Comparing methods with experiment: lattice constant c

ZnI2 (P42/nmc)
- lab: 11.788 Å (HgI2 type (C13), tetragonal, 298 K)
- calculated, r2SCAN+D3(BJ): 12.56 Å

YbZnSn (P63mc)
- lab: 7.476 Å (diffraction)
- lab: 7.477 Å (X-ray diffraction)
- calculated, r²SCAN: 7.371 Å

Tb3CoGaS7 (P63)
- lab: 6.079 Å (powder XRD)
- lab: 6.097 Å (173 K, X-ray diffraction)
- calculated, GGA-PBE: 6.18 Å

Cu2ZnSnS4 (I-4)
- lab: 10.861 Å (kesterite)
- calculated, PBE+D3: 10.79 Å
- calculated, optB86b-vdW: 10.86 Å
- calculated, vdW-DF-cx: 10.8 Å
- calculated, DFT-LDA: 10.64 Å
- calculated, r²SCAN: 10.82 Å
- calculated, GGA-PBEsol: 10.76 Å
- calculated, vdW-DF3-opt2: 10.85 Å
- calculated, PBE0: 10.86 Å

Hf3Te2 (I4/mmm)
- lab: 17.901 Å (cell quoted from ICSD entry 75936)
- calculated, rVV10: 18.48 Å
- calculated, r2SCAN+D3(BJ): 18.21 Å
- calculated, r2SCAN+rVV10: 18.24 Å

SrZn5 (P6/mmm)
- lab: 4.283 Å (D2d)
- calculated, r²SCAN: 4.199 Å
- calculated, GGA-PBEsol: 4.18 Å

GeI2 (P63mc)
- lab: 13.33 Å (Cd(OH)Cl type (C27))
- calculated, r2SCAN+rVV10: 13.82 Å

ZrRuSi (P-62m)
- lab: 3.672 Å
- calculated, GGA-PBE: 3.709 Å
- calculated, GGA-PBEsol: 3.665 Å
- calculated, r²SCAN: 3.697 Å